First-principles data

## FeBiNa2O4 (space group P2/m)
DFT-HSE06 results
calculated bandgap: 1.96 eV

## Zr5Sn2C3 (space group R-3m)
optB86b-vdW results
calculated bandgap: 0.00 eV

## Fe4YbBaO7 (space group I-4)
DFT-HSE06 results
remark: 4f levels left out
calculated bandgap: 0.94 eV

## SbTeSe3 (space group P2_1/m), at 6 GPa
DFT-PBEsol results
calculated bandgap: 0.00 eV

## Sn3S (space group Pmm2), +2% biaxial strain in the (001) plane
DFT-HSE06 results
calculated bandgap: 0.00 eV

## 1T-PdSe2 (space group P-3m1), started as octahedral (1T)
BLYP results
calculated bandgap: 0.00 eV
experiment: PdSe2 (layered pentagonal, Pbca): band gap = 0.49 eV (300 K, photoconductor spectral response)

## alpha-LiIO3, +2% uniaxial strain along [0001], other dimensions held
DFT-r2SCAN results
calculated bandgap: 3.73 eV
experiment: unstrained LiIO3 (P63): band gap = 4.37 eV (298 K)

## CuYO3 (space group R-3c)
HSE12s results
calculated bandgap: 0.00 eV

## Sn3NbS7Se (space group R3m)
TASK results
calculated bandgap: 0.00 eV

## Ga2In2Te3Se3 (space group Cm)
HSE06+D3(BJ) results
calculated bandgap: 1.03 eV

## SnGeTe3 (space group P-31m)
SCAN results
calculated bandgap: 0.00 eV

## Ag4Sn (space group C2/m), +3.6% biaxial strain in the (100) plane
rSCAN results
calculated bandgap: 0.00 eV